At the HSE06 level, MgSnF₆ (#225) (external pressure of 4 GPa) shows a calculated minimum direct band gap of 7.855 eV. At the r²SCAN+D3(BJ)-ATM level, K₂YTlI₆ (#146) shows a calculated minimum direct band gap of 3.546 eV. At the GW (G0W0 from LDA) level, KLiS (#129) shows a calculated minimum direct band gap of 4.989 eV. At the HSE06 level, Sc2Hf2O7 (C2/m) (on the lattice of In2Hf2O7) shows a calculated minimum direct band gap of 6.105 eV. At the HSE06 level, SrN₃Br (#11) (in the SrN₃Cl lattice) shows a calculated minimum direct band gap of 5.073 eV. According to HSE06, SnPb2O4 (P1) (+4.5% biaxial strain in the (001) plane, other dimensions held) has a calculated minimum direct band gap of 2.718 eV. According to r²SCAN+D4, Bi₃S₃O₂ (#139) (ε_biax = +2.4% in the (001) plane, all other strains zero) has a calculated minimum direct band gap of 0.631 eV. At the HSE06 level, BeCu₂SnSeS₃ (#1) shows a calculated minimum direct band gap of 1.681 eV. At the HSE06 level, CdSiO3 (R-3) shows a calculated minimum direct band gap of 4.260 eV. In experiments on CdSiO3 (P21/c), the band gap is 5.1 eV (powder, 10 K, synchrotron UV-VUV luminescence excitation edge). According to rVV10, F (#69) (remark: doubtful: two programs disagree under rVV10) has a calculated minimum direct band gap of 2.038 eV. At the LDA level, ordered In₀.₅Al₀.₅N (#156) (ε_biax = +1% in the (112̄0) plane, all other strains zero) shows a calculated minimum direct band gap of 0.867 eV. Experimentally, In0.5Al0.5N (alloy, wurtzite, P63mc) has an optical gap of 2.56 eV (film, sputtered on sapphire, degenerate n-type 10^20-10^21 cm-3, Burstein-Moss shifted). According to DD-RSH-CAM, ZrGeO₄ (#119) has a calculated minimum direct band gap of 6.725 eV. At the MS-PBEl level, ordered In₀.₆Al₀.₄Sb (#119) shows a calculated minimum direct band gap of 0.405 eV. At the HSE06 level, RbSrRhF₆ (#149) shows a calculated minimum direct band gap of 4.497 eV. At the r²SCAN level, KLaS₂ (#166) (-1.5% [11̄00] uniaxial strain) shows a calculated minimum direct band gap of 3.195 eV. At the HSE06 level, CdSnZn₂Te₄ (#82) (under uniaxial strain of +1.5% in the [001] direction, other dimensions fixed) shows a calculated minimum direct band gap of 1.861 eV, a total energy per atom referenced to zero strain of 1.064 meV per atom and a uniaxial normal stress (compression negative) of 0.658 GPa.